First-principles data

When a nanosheet of indium monotelluride is calculated with PBEsol, the average nearest-neighbour interatomic distance is 2.801 angstrom, the geometric thickness (center to center of the outermost atoms) is 5.556 angstrom, the a is 4.278 angstrom and the ⟨d_NN⟩ (Te site, 3-fold coordination) is 2.837 angstrom.
When monoclinic Co₃Ir₃MoTi in No. 6 is calculated with optB88-vdW, the average DOS within approximately ±0.2 eV of the Fermi level is 0.735 states/eV per atom.
Experimentally, Ti (P63/mmc) has a volume of 17.66 Å³/atom (diffraction). When α-Ti in P63/mmc is calculated with PBE, the atomic volume is 17.3 Å^3/atom.
When tetragonal TiCu₄S₄ in No. 121 is calculated with PBEsol, the a is 5.356 angstrom, the unit cell dimension c is 10.47 angstrom, the crystal density is 4.757 g/cm^3, the average nearest-neighbour interatomic distance is 2.285 angstrom, the smallest first-neighbour distance of sulfur is 2.278 angstrom and the d_max from S to its first coordination shell is 2.318 angstrom.
We ran PET-OMat-S (machine-learned potential) on orthorhombic VTiTa₂C₄ in No. 47 (biaxial ε_∥ = +0.8%, (010) plane) and found that its total energy per atom referenced to zero strain is 2.737 meV/atom and its ⟨σ_∥⟩ (tension positive) is 5.098 GPa.
When trigonal Mo₄SSeTe₆ in No. 156 is calculated with rev-vdW-DF2, the formation energy from the elements is -0.37 eV/atom.
When orthorhombic Al₂LuLaO₆ in No. 44 is calculated with PBE, the formation energy from the elements is -3.26 eV/atom.
We ran PBE on orthorhombic NbHf₂TaGe₄ in No. 47 and found that its average DOS within approximately ±0.2 eV of the Fermi level is 0.452 states/eV per atom.
We ran PET-OMat-S (machine-learned potential) on GeSiO4 in C2 (-1.5% uniaxial strain along [001]) and found that its total energy per atom referenced to zero strain is 0.884 meV/atom and its σ_uniaxial (tensile > 0) is -1.136 GPa.
We ran PBEsol on orthorhombic WNbSi₄ in No. 22 and found that its atomic volume is 13.9 Å^3/atom.
We ran PET-OMat-S (machine-learned potential) on monoclinic Sn₂Ni₃Au₂ in No. 12 (uniaxial strain ε = -1.5% along [001]) and found that its total energy per atom referenced to zero strain is 1.284 meV/atom and its σ_uniaxial (tensile > 0) is -1.647 GPa.
When NbW3Se8 in Pmm2 is calculated with r2SCAN+rVV10 (remark: doubtful: it includes the strain energy of another functional's geometry), the formation energy from the elements is -0.68 eV/atom.